DFT results

HSE run on Rb3CrTe4 [I-43m], -1.5% biaxial strain in the (001) plane, other dimensions held finished: calculated band gap = 0.0 eV
SG4 run on cubic O3SnSr finished: volume = 13 Å^3/atom; vs measured: O3SnSr (Pnma): volume 13.07 Å³/atom (diffraction)
GGA-PBEsol run on Hf5Mn4Cu [P4/mmm], +2.4% uniaxial strain along [110] finished: volume = 16 Å^3/atom
PET-MAD-S 1.6 (machine-learned potential) run on PbCdSe2 [P3m1] finished: heat of formation = -0.6 eV atom⁻¹
r²SCAN run on PbGe2Cl6 [C2/m], -1% uniaxial strain along [100] finished: effective mass of electrons = 0.54 m_e
PET-OMAD-S (machine-learned potential) run on CaIrPb2 [No. 63], +2% biaxial strain in the (001) plane finished: volume = 24 Å^3/atom
r²SCAN+D3(BJ) run on La2LuMg3N3O3 [No. 12] finished: calculated direct band gap = 1.496 eV
GGA-PBEsol run on Sc2TiO5 [Cmcm], +1.6% biaxial strain in the (001) plane finished: volume = 13 Å^3/atom
PET-MAD-S 1.6+D3(BJ) (machine-learned potential) run on C17H15NO4 [No. 1], +2% biaxial strain in the (001) plane, other dimensions held finished: E_strained − E_unstrained = 0.538 meV atom⁻¹, avg. in-plane stress (+ = tension) = 0.427 GPa
r²SCAN run on Cd3Zn2Se3Te2 [R3m], at 1 GPa finished: volume = 23 Å^3/atom
GGA-PBEsol run on MoV2N [P4/nmm] finished: elastic constant C44 = 66.85 GPa, Poisson's ratio νH in the Hill approximation = 0.330, aggregate compressional wave velocity VP = 7.269 km s⁻¹, polycrystalline transverse sound velocity = 3.665 km s⁻¹, θD^el = 544.0 K
PET-OMat-S (machine-learned potential) run on LaCuOSe [P4/nmm] finished: volume = 18 Å^3/atom; vs measured: volume 18.19 Å³/atom (diffraction)
EAM (force field) run on Pt7Zr2 [No. 12] finished: volume = 17 Å^3/atom
SCAN+rVV10 run on AlKTe2 [No. 140] finished: ΔE relative to C2/c = -32.10 meV atom⁻¹
r²SCAN run on CdMgS4Zn2 [No. 160], -1.5% biaxial strain in the (0001) plane finished: direction-averaged hole mass mh (harmonic mean) = 0.593 m_e, E_strained − E_unstrained = 3.926 meV atom⁻¹, avg. in-plane stress (+ = tension) = -1.846 GPa
MACE-MPA-0 (machine-learned potential) run on Cu2InMnSe4 [No. 121] finished: elastic constant C44 = 22.26 GPa, Poisson's ratio νH in the Hill approximation = 0.368, aggregate compressional wave velocity VP = 3.753 km s⁻¹, polycrystalline transverse sound velocity = 1.714 km s⁻¹, θD^el = 199.4 K